First-principles data

Compound & Symmetry & System & experiment & Method & Remark & Result \\
\hline
CrPt6Mn & P4/mmm & - & - & DFT-PBEsol & - & average volume per atom 14.4 Å3/atom \\
GaS (gallium monosulfide) & R$\bar{3}$m & P = 4 GPa & - & rev-vdW-DF2 & - & orientationally averaged effective hole mass (harmonic average) 0.325 m_e \\
In$_{3}$AlNSb$_{3}$ & P3m1 & - & - & rev-vdW-DF2 & doubtful: it includes the strain energy of another functional's geometry & ΔH$_{f}$ 0.15 eV per atom \\
MoOBr$_{2}$ (molybdenum oxide dibromide) & C2/m & under biaxial strain of +1.2% in the (100) plane & - & r2SCAN+rVV10 & - & maximum distance from O to its first-shell neighbors 1.906 angstrom; out-of-plane strain normal to (100) -0.980 % \\
anti-La2O3-type trimagnesium dinitride & - & under biaxial strain of -1.5% in the (11$\bar{2}$0) plane & - & DFT (r2SCAN) & - & orientationally averaged effective hole mass (harmonic average) 0.492 m_e; E(ε) − E(0) 3.506 meV per atom; direction-averaged in-plane stress σ$_{ip}$ (positive for tension) -3.328 GPa \\
ZnHgSeTe & Pmm2 & - & - & DFT (r2SCAN) & - & average volume per atom 28.9 Å3/atom \\
Co$_{2}$B (dicobalt boride) & I4/mcm & (001)-layered antiferromagnetic order & Co2B (I4/mcm): saturation moment per atom = 0.5222 μB (single crystal, easy-axis spontaneous magnetization from Arrott-Belov plots) & DFT (LDA) & - & magnetic moment per atom 0.00 μB/atom \\
Al3B4N6As & R3m & +0.8% biaxial strain in the (0001) plane & - & DFT (r2SCAN) & doubtful: a label or description may not fit the structure that was computed & maximum distance from As to its first-shell neighbors 1.944 angstrom \\
PtCu$_{6}$ & Fmmm & - & - & DFT (r2SCAN) & - & ΔH$_{f}$ 0.02 eV per atom \\
Hf2ZrVN4 & Pmmm & - & - & hybrid DFT (HSE06) & - & bulk modulus 262 GPa \\
Ti$_{2}$TaVN$_{2}$ & P4mm & - & - & DFT-PBEsol & - & bulk modulus 239 GPa \\
Ca$_{2}$RhPt$_{3}$ & R$\bar{3}$m & - & - & hybrid DFT (HSE06) & - & lowest optical-branch frequency at the BZ center (negative for an imaginary mode) 76.52 cm-1 \\
TaCoPt2Al4 & No. 123 & - & - & DFT (LDA) & - & average volume per atom 13.9 Å3/atom \\
Mg$_{2}$SeS & Pmc2$_{1}$ & - & - & DFT (r2SCAN) & - & conduction-band effective mass 0.25 m_e \\
PbO$_{2}$ (plumbic oxide) & Pnma & - & PbO2 (β, P42/mnm): formation enthalpy = -66.12 kcal/mol (298 K) & LAK & doubtful: it includes the strain energy of another functional's geometry & ΔH$_{f}$ -1.02 eV per atom \\
PrGaO3 & Pm-3m & - & - & DFT-PBEsol & - & magnetic moment per atom 0.40 μB/atom \\
RhTi$_{4}$Al$_{5}$ & P4/mmm & - & - & PET-MAD-S 1.6 (machine-learned potential) & - & bulk modulus 123 GPa \\
Ti$_{2}$Mn$_{2}$Ir$_{2}$GaAl & P$\bar{4}$m2 & lattice fixed to that of Ti$_{2}$Mn$_{2}$Co$_{2}$GaAl & - & DFT (r2SCAN) & doubtful & DOS within ~0.2 eV of E$_{F}$ 0.795 states/eV per atom; DOS spin polarization near E$_{F}$ -37.69 %; largest on-site spin moment 3.124 Bohr magnetons; M$_{orb}$ for the most magnetic atomic species 0.064 Bohr magnetons \\
Pt$_{2}$CuAl$_{4}$ & I4/mmm & - & - & PET-OMat-S (machine-learned potential) & without LO-TO splitting & highest-frequency Γ mode without LO–TO splitting 317 cm-1 \\
In$_{8}$Bi$_{2}$AsP$_{3}$ & Pm & - & - & r2SCAN+rVV10 & - & ΔH$_{f}$ -0.10 eV per atom \\
TaSeS & R3m & ordered R3m structure with 25% unlike-atom pairs & - & r2SCAN+D3(BJ) & - & D$_{calc}$ 7.790 g/cm^3; mean nearest-neighbour distance 2.508 angstrom; lattice parameter a 3.385 angstrom; unit-cell edge length c 75.26 angstrom \\
Al$_{2}$Se$_{3}$S$_{2}$ & Cm & uniaxial strain ε = -2% along [010] & - & hybrid DFT (HSE06) & - & lattice parameter a 10.51 angstrom; b 6.100 angstrom; unit-cell edge length c 7.407 angstrom; D$_{calc}$ 3.474 g/cm^3; mean nearest-neighbour distance 2.320 angstrom; shortest center-to-vertex distance in the Se coordination polyhedron 2.437 angstrom \\
Ir7NiGe4 & C2/m & - & - & optPBE-vdW & - & DOS within ~0.4 eV of E$_{F}$ 0.644 states/eV per atom \\
Nb$_{5}$MoSi$_{2}$ & P$\bar{4}$m2 & lattice fixed to that of V$_{5}$MoSi$_{2}$ & - & DFT (r2SCAN) & - & optical reflectivity at a wavelength of 589 nm 62.21 %; n(589 nm) 3.358; extinction coefficient k at 589 nm 4.069; n(193 nm) 1.856; extinction coefficient k at 193 nm 2.935 \\